formula & space group & case & method & remark & electrical resistivity at 300 K [micro-ohm cm] & lab value \\
\hline
CaAu$_2$Si & R$\bar{3}$m, rhombohedral & - & DFT (r2SCAN) & doubtful & 33.9 & - \\
WTiSi$_2$ & P4mm, tetragonal & at the lattice parameters of WMoSi$_2$ & DFT (r2SCAN) & - & 15.9 & - \\
Cu$_5$Sn & F$\bar{4}$3m, cubic & - & DFT (r2SCAN) & - & 16.7 & Cu5Sn (phase not stated): resistivity = 27.5 μΩ cm (298 K) \\
Sc$_3$RhGa$_2$ & P4/mmm, tetragonal & - & DFT (PBEsol) & doubtful: the k-mesh, or the interpolation on it, may be too coarse & 32.1 & - \\
Y$_2$MgAl & P4/mmm, tetragonal & - & DFT (r2SCAN) & - & 34.2 & - \\
CaHfNbIr$_2$ & I$\bar{4}$m2, tetragonal & at the lattice parameters of CaTiNbIr$_2$ & DFT (PBEsol) & - & 25.6 & - \\
Sr$_2$Zn$_3$Ge & Pmm2, orthorhombic & - & DFT (PBEsol) & - & 30.9 & - \\
Pt$_2$Al & Fm$\bar{3}$m, cubic & - & DFT (PBEsol) & - & 3.0 & - \\
TiAlSi & Cmcm & on the lattice of TiGaSi & DFT (PBEsol) & - & 22.0 & - \\
CaAu$_5$Zn & I$\bar{4}$m2, tetragonal & - & DFT (PBEsol) & - & 17.9 & - \\
Y$_2$CuGa & Fm$\bar{3}$m, cubic & - & DFT (PBEsol) & doubtful: two programs disagree under PBEsol & 112.0 & - \\
C54 TiSi2 & Fddd & -1.6% biaxial strain in the (100) plane & DFT (r2SCAN) & - & 10.1 & unstrained TiSi2 (Fddd): resistivity = 15 μΩ cm (bulk) \\
MgZrRuAu & P4mm, tetragonal & - & DFT (PBEsol) & - & 25.4 & - \\
YB & R$\bar{3}$m, rhombohedral & - & DFT (PBEsol) & - & 29.8 & - \\
TiP-type zirconium monoarsenide & - & pressurized to 2.5 GPa & DFT (r2SCAN) & - & 34.0 & ZrAs (P63/mmc) at ambient pressure: resistivity = 393 μΩ cm (powder, 300 K, four-lead) \\
cupric oxide (CuO) & P4$_2$/mmc, tetragonal & - & DFT (r2SCAN) & - & 36.0 & - \\
IrRh$_2$Zn & I$\bar{4}$m2, tetragonal & - & DFT (PBEsol) & - & 11.2 & - \\
vanadium monoboride (VB) & I4$_1$/amd, tetragonal & - & DFT (r2SCAN) & - & 13.3 & VB (CrB type, Cmcm): resistivity = 35 μΩ cm \\
ZrV2C2 & Immm & - & DFT (PBEsol) & - & 15.2 & - \\
ScPdZn & Cmcm, orthorhombic & - & DFT (PBEsol) & - & 17.3 & - \\
ZnIn$_2$ & I4/mcm, tetragonal & at the lattice parameters of AgIn$_2$ & DFT (PBEsol) & - & 10.4 & - \\
NbVN$_2$ & Imm2, orthorhombic & +2.4% [001] uniaxial strain, lateral dimensions fixed & DFT (PBEsol) & doubtful & 31.2 & - \\
ordered Hf$_{0.5}$Zr$_{1.5}$P & I4mm, tetragonal & at the lattice parameters of HfTi$_3$P$_2$ & DFT (r2SCAN) & - & 20.7 & - \\
Ba$_2$MgPd & R3m, rhombohedral & - & DFT (PBEsol) & - & 50.8 & - \\